At the MACE-MPA-0 (machine-learned potential) level, ScCo6Ge6 (P6/mmm) shows a formation energy from the elements of -0.37 eV atom⁻¹. At the LDA level, CoPt2RuSi4 (Pm) shows a magnetic moment of 0.00 Bohr magnetons per atom. According to LAK, CuMnO2 (P-1) (at 2.5 GPa) has a magnetic moment of 0.00 Bohr magnetons per atom. At the PET-OMat-S (machine-learned potential) level, Sr2MnCoO6 (P4/mmm) shows an average volume per atom of 11.6 Å³ per atom. According to LDA, ilmenite CdSnO3 ([0001] axis strained uniaxially by +2.4%) (remark: doubtful) has a hole effective mass (harmonic mean over directions) of 2.313 m₀. At the HSE06 level, Bi2Sc2Se3Te3 (Cm) (external pressure of 1.5 GPa) shows a calculated band gap of 0.59 eV. At the PBEsol level, Hf2Ti5N7 (Immm) shows an average volume per atom of 9.9 Å³ per atom. At the r²SCAN level, Pt2Al3 (P-3m1) (external pressure of 12 GPa) shows a N(E) within ~0.2 eV of E_F of 0.156 states/eV per atom and a temperature of fusion (T_fus) of 1864 K. When Pt2Al3 (P-3m1) at ambient pressure is measured, the melting point is 1800 K (thermal analysis). At the r2SCAN+D3(BJ) level, ZrTiSe4 (P2/m) (biaxial ε_∥ = -0.75%, (100) plane) shows a distance from titanium to the furthest atom in its first coordination sphere of 2.570 Å and a strain along the (100) plane normal of 0.402 %. At the PET-OMat-S+D3(BJ) (machine-learned potential) level, Sc2BiAlO6 (R3) (applied [11-20]–[0001] shear of +6.75%) shows an E(ε) − E(0) of 12.16 meV per atom and a shear stress τ of 4.678 GPa. According to PBE, cristobalite SiO2 (P4_12_12) has a formation energy from the elements of -2.71 eV atom⁻¹. When SiO2 (P41212) is measured, the formation enthalpy is -216.9 kcal/mol, or -3.135 eV/atom (α-cristobalite, 298 K). According to PET-OMat-S (machine-learned potential), tetragonal PbTiO3 (P4mm) (remark: doubtful: it relaxed to a cell whose proportions differ from the given one's by over 8%) has an average volume per atom of 14.0 Å³ per atom. As measured, it has a volume of 12.68 Å³/atom (298 K, diffraction). According to SevenNet-l3i5 (machine-learned potential), Ag3Cu3Sn2 (Pmm2) has a bulk modulus of 90 GPa. According to PBEsol, InAl2GaO6 (R3) has a lowest zone-center optical phonon frequency (negative if imaginary) of 164.5 cm-1. At the r²SCAN level, HfNb3O8 (C2/m) shows a N(E) within ~0.4 eV of E_F of 0.530 states/eV per atom. At the PBEsol level, Au4InP (F-43m) (on the lattice of Au4InAs) (remark: doubtful) shows a N(E) within ~0.2 eV of E_F of 0.391 states/eV per atom. At the PBE level, TaVO5 (P2_1/m) (biaxial ε_∥ = -1%, (100) plane) shows a unit-cell parameter a of 4.008 Å, a cell parameter along the b axis of 3.708 Å, a c-axis length of 12.37 Å, a theoretical density of 5.635 g/cm3, a ⟨d_NN⟩ of 1.790 Å and a minimum first-shell distance around V of 1.601 Å. At the r²SCAN level, Ba2SrTi3O9 (Cmmm) (external pressure of 10 GPa) (remark: doubtful) shows a hole effective mass (harmonic mean over directions) of 1.142 m₀. According to PBEsol, matlockite (PbFCl) (P4/nmm) (-3% biaxial strain in (100), no Poisson relaxation) has a ⟨d_NN⟩ of 2.649 Å, a minimum first-shell distance around Cl of 3.005 Å and a distance from chlorine to the furthest atom in its first coordination sphere of 3.484 Å. At the MACE-MPA-0 (machine-learned potential) level, InGaSiO4 (C2/m) shows a formation energy from the elements of -1.90 eV atom⁻¹. At the SevenNet-0+D3(BJ) (machine-learned potential) level, Sn2GeSiO8 (Pm) shows a Hill-averaged shear modulus G_H of 104.2 GPa and a Young's modulus E in the Hill approximation of 270.4 GPa. At the MACE-MPA-0 (machine-learned potential) level, CdZn3O4 (Amm2) shows an average volume per atom of 14.2 Å³ per atom. According to PBE+D3(BJ), SnPtS4 (P2/m) (-2.25% biaxial strain in (001), no Poisson relaxation) has a lowest zone-center optical phonon frequency (negative if imaginary) of 103.1 cm-1. According to SevenNet-l3i5 (machine-learned potential), In4PAs2Sb (R3m) has a single-crystal elastic constant C44 of 17.96 GPa. According to LDA, B1 AgCl has a calculated band gap of 0.83 eV. Measurements on it find a band gap of 3.2 eV (rock-salt, 300 K, indirect). At the r²SCAN level, SnSi2 (I-4m2) (biaxial ε_∥ = -1.6%, (110) plane) shows a calculated lowest direct bandgap of 0.313 eV. According to LDA, 2H-WSe2 (P63/mmc) (-1% biaxial strain in the (0001) plane) (remark: without LO-TO splitting) has a highest optical phonon frequency at Γ of 313 cm-1. As measured, unstrained WSe2 (P63/mmc) has a highest zone-centre phonon of 310 cm⁻¹ (resonant Raman scattering). According to PBE, HfSnO4 (Cmmm) (+1.6% biaxial strain in (100), no Poisson relaxation) has a hole effective mass (harmonic mean over directions) of 1.810 m₀, an E(ε) − E(0) of 9.715 meV per atom and an avg. in-plane stress (+ = tension) of 7.767 GPa. According to r²SCAN, W5Mo2 (Fmmm) (+3.6% uniaxial strain along [010]) has a N(E) within ~0.2 eV of E_F of 0.474 states/eV per atom, an E(ε) − E(0) of 23.03 meV per atom and a uniaxial stress (+ tensile, − compressive) of 12.88 GPa. At the r²SCAN level, Ru4IrCu3Al6 (Amm2) (applied [001]–[010] shear of +4.5%) shows a N(E) within ~0.4 eV of E_F of 0.454 states/eV per atom, an E(ε) − E(0) of 4.932 meV per atom and a shear stress τ of 2.576 GPa. At the PBEsol level, YGaN2 (Pmc2_1) shows an average volume per atom of 14.2 Å³ per atom. According to PBE, Ti8Si5Ge3 (Pm) (+2% biaxial strain in the (001) plane, other dimensions held) has a N(E) within ~0.4 eV of E_F of 0.613 states/eV per atom.